| Formula | Space group | Case | Method | Remark | Result | measured |
|---|---|---|---|---|---|---|
| cubic cerium(IV) oxide | - | - | DFT-HSE06 | - | theoretical direct band gap 3.663 eV | smallest direct gap = 3.37 eV (fluorite, powder, diffuse reflectance) |
| LaRhAs | I41md | - | DFT-PBEsol | - | mean density of states in a window of roughly ±0.2 eV centred on EF 0.539 states/eV per atom | - |
| Al₂InSc₃N₆ | #5 | [001] axis strained uniaxially by -1% | rev-vdW-DF2 | - | electron effective mass 0.47 m₀ | - |
| Ni₂Pt | #164 | - | DFT-PBEsol | - | net spin moment 0.56 μB per atom | - |
| ordered Cd₀.₂Zn₀.₈Se | #119 | +0.75% shear deformation between [110] and [001] | DFT-PBE | - | electron effective mass 0.08 m₀ | - |
| Ti | P6/mmm | - | MEAM (force field) | - | atomic volume 17.7 Å^3/atom | Ti (P63/mmc): volume = 17.64 Å³/atom (diffraction) |
| SnSiO4 | C2 | -2.4% biaxial strain in the (010) plane | PBE+D3(BJ) | doubtful | harmonic average of the effective mass of holes over crystal directions 5.259 m₀ | - |
| BaCaTi2O6 | P4/mmm | - | PW91 | - | theoretical energy band gap 1.92 eV | - |
| BaSeS | #9 | - | MACE-MPA-0 (machine-learned potential) | - | atomic volume 32.7 Å^3/atom | - |
| hcp ruthenium metal | - | - | GFN1-xTB (tight binding) | without LO-TO splitting | highest-frequency Γ mode without LO–TO splitting 197 cm-1 | - |
| ordered CdS₀.₅Se₀.₅ | #156 | under biaxial strain of +0.75% in the (11-20) plane | DFT-PBEsol | - | cell parameter a 4.220 Å; c 27.66 Å; density ρ 5.273 g/cc; average nearest-neighbor distance 2.558 Å; shortest center-to-vertex distance in the Cd coordination polyhedron 2.527 Å; maximum distance from Cd to its first-shell neighbors 2.644 Å | - |
| bcc elemental silver | - | - | MACE-MPA-0 (machine-learned potential) | - | elastic tensor component C11 76.22 GPa; elastic tensor component C12 81.26 GPa; elastic tensor component C44 56.65 GPa | - |